Computed values

With PW91, we obtain for rock-salt calcium sulfide an electron effective mass of 0.42 m_e.
With DFT (r2SCAN), we obtain for hexagonal BP (boron phosphide) (space group P63/mmc) a volume of 10 Å³/atom. Experiment gives BP (F-43m) a volume of 11.77 Å³/atom (diffraction).
Calculations on CaF2-type PtGa2 with revPBE yield a volume of 19 Å³/atom. Experimentally, it has a volume of 17.21 Å³/atom (diffraction).
Calculations on tetragonal TiTaRhAl (space group P4mm) with DFT (PBE) yield a density of states within about 0.2 eV of the Fermi level of 0.685 states/eV per atom and a mean Fermi velocity of 2.834 10⁵ m/s.
Calculations on tetragonal Ga2AlPSb2 (space group I-4m2) with DFT (PBEsol) yield a volume of 26 Å³/atom.
With DFT (PBE), we obtain for ZrTiO4 (space group I-4m2) a volume of 13 Å³/atom.
With DFT (PBEsol), we obtain for rhombohedral BaHgO2 (space group R-3m) (-1.5% biaxial strain parallel to (0001)) a calculated smallest direct gap of 2.690 eV.
Calculations on tetragonal ordered Ge0.5Si0.5C (space group P-4m2) with B3LYP yield a calculated smallest direct gap of 3.452 eV.